DFT results

## Zr3N4 (Pnma)
MACE-MPA-0 (machine-learned potential) results
average volume per atom: 13 Å^3/atom
experiment: Zr3N4 (I-43d): volume = 10.94 Å³/atom (diffraction)